Computed values

With DFT (LDA), we obtain for monoclinic ordered Hf0.5Zr0.25Ti0.25S2 (P2/m, No. 10) (remark: doubtful: it includes the strain energy of another functional's geometry) an energy of formation of -1.62 eV per atom. With rev-vdW-DF2, we obtain for MnGe3SSe3 (Pm) a largest spin moment on one atom of 4.269 μB. With DFT-PBEsol, we obtain for orthorhombic Hf2ZrNbO8 (Amm2, No. 38) a longest distance from Nb to its first shell of neighbours of 2.335 Å. Calculations on monoclinic Cs2BiSbTe4 (C2/m, No. 12) with DFT-PBEsol (remark: without LO-TO splitting) yield a top optical phonon of 142 cm⁻¹. With hybrid DFT (HSE06), we obtain for a nanosheet of ordered CrICl0.5Br1.5 (both in-plane lattice constants changed by -0.5%) a net moment of 0.75 μB per atom. Calculations on InAlPAs (P3m1) (+1% biaxial strain in the (0001) plane) with SevenNet-0+D3(BJ) (machine-learned potential) yield a volume of 24.4 Å³ per atom. Calculations on In5PAs2Sb2 (R3m) (at 1 GPa) with DFT (LDA) yield a calculated band gap of 0.00 eV. Calculations on trigonal SnMoSSe3 (P3m1, No. 156) with DFT (r2SCAN) yield a density of states within about 0.2 eV of the Fermi level of 0.325 states/eV per atom. With PET-MAD-S 1.6 (machine-learned potential), we obtain for rock salt germanium monoselenide a longitudinal speed of sound in a polycrystal of 4.376 km/s, a transverse speed of sound in a polycrystal of 2.573 km/s and an elastic Debye temperature of 301.1 K. With SCAN, we obtain for tetragonal Cr2OSe (P-4m2, No. 115) (ISPIN = 1) a density of states within about 0.4 eV of the Fermi level of 1.114 states/eV per atom. With LAK, we obtain for RuCoPtSi6 (Imm2) a density of states within about 0.2 eV of the Fermi level of 0.170 states/eV per atom. Calculations on rhombohedral BFO (+3% biaxial (0001) strain at constant perpendicular cell length) with MS2 yield a net moment of 0.00 μB per atom. Experiment gives BiFeO3 (perovskite) a saturation moment per atom of 0.01 μB (in a saturating field, 5 K, weak ferromagnetism of canted antiferromagnet, epitaxial film, SQUID magnetometry). With DFT-PBEsol, we obtain for fluorite TiO2 (Fm-3m) a volume of 9.1 Å³ per atom. Experiment gives TiO2 (P42/mnm) a volume of 10.41 Å³/atom (diffraction). Calculations on 2H-molybdenum ditelluride (biaxial ε∥ = +1%, (0001) plane) with DFT (LDA) yield a calculated band gap of 0.60 eV. As measured, unstrained MoTe2 (2H, P63/mmc) has a band gap of 1.0 eV. With MACE-MPA-0 (machine-learned potential), we obtain for monoclinic Nb2WTiO8 (Pm, No. 6) a volume of 12.0 Å³ per atom. Calculations on Ba2TiSnO6 (P4/mmm) (-1.5% biaxial strain in the (001) plane) with PET-OMat-S (machine-learned potential) yield a volume of 13.6 Å³ per atom. Calculations on tetragonal ordered PbHf0.5Ti0.5O3 (P4/mmm, No. 123) with DFT (r2SCAN) yield a calculated smallest direct gap of 1.973 eV. With DFT-PBEsol, we obtain for a nanosheet of TiSnS2Se2 a calculated band gap of 0.00 eV. Calculations on orthorhombic Zr3AlN (Cmcm, No. 63) with DFT (LDA) yield a density of states within about 0.2 eV of the Fermi level of 0.623 states/eV per atom. Calculations on TiNiSi4 (R-3m) (-1.5% uniaxial strain along [1-100]) with SevenNet-0 (machine-learned potential) yield an energy relative to the unstrained cell of 0.707 meV/atom and a uniaxial stress, positive in tension of -0.985 GPa. Calculations on triclinic BiSbO4 (bismuth antimonate) (P-1, No. 2) (under 5 GPa pressure) with DFT (LDA) yield a volume of 12.9 Å³ per atom. In the lab, BiSbO4 (C2/c) at ambient pressure shows a volume of 12.86 Å³/atom (293 K, diffraction). Calculations on cubic Cs2SnBr6 (cesium tin(IV) bromide) (Fm-3m, No. 225) (with the lattice vectors of Cs2SnI6) with PET-MAD-S 1.6 (machine-learned potential) yield a longitudinal speed of sound in a polycrystal of 1.444 km/s, a transverse speed of sound in a polycrystal of 0.972 km/s and an elastic Debye temperature of 88.90 K. Calculations on cubic Mo6Co4Ni2C (Fd-3m, No. 227) with DFT-PBE yield a lattice constant a of 10.86 Å. Calculations on CsPbClI2 (Pmmm) (at 4 GPa) with hybrid DFT (HSE06) yield a calculated smallest direct gap of 3.112 eV. Calculations on orthorhombic ordered Hf0.25Zr0.375Ti0.375Si (Pmm2, No. 25) (under 6 GPa pressure) with DFT (r2SCAN) yield a density of states within about 0.4 eV of the Fermi level of 0.449 states/eV per atom. Calculations on monoclinic InGaS3 (C2/m, No. 12) with SevenNet-l3i5 (machine-learned potential) yield a lowest optical phonon at the zone centre (negative if imaginary) of -57.07 cm⁻¹. With PET-OMat-S (machine-learned potential), we obtain for tetragonal ordered Hf0.5Ti0.5N (P4/mmm, No. 123) a volume of 10.8 Å³ per atom. With DFT (r2SCAN), we obtain for orthorhombic Y3BiO4Se2 (Amm2, No. 38) (biaxial ε∥ = -1%, (010) plane) a longest distance from Y to its first shell of neighbours of 2.248 Å and a strain normal to the (010) plane of 0.543 %. With DFT-PBEsol, we obtain for tetragonal ordered Si0.5Ge0.5 (I-4m2, No. 119) a density of states within about 0.2 eV of the Fermi level of 0.363 states/eV per atom and a mean Fermi velocity of 13.19 10⁵ m/s. Calculations on Li2SrTa2S7 (I4/mmm) with DFT-PBE yield a density of 4.563 g/cm³, a mean distance to the nearest neighbour of 2.493 Å, a lattice constant a of 4.880 Å, a lattice constant c of 21.02 Å and a mean distance from the S site to its first shell of neighbours of 2.453 Å. With GW (G₀W₀@PBE), we obtain for cubic barium fluoride a calculated band gap of 9.47 eV. Experimentally, BaF2 (Fm-3m) has a band gap of 10.5 eV. With DFT-PBE, we obtain for orthorhombic PdAuSn8 (C222, No. 21) (biaxial ε∥ = -1.5%, (100) plane) a mean in-plane stress, positive in tension of -1.317 GPa.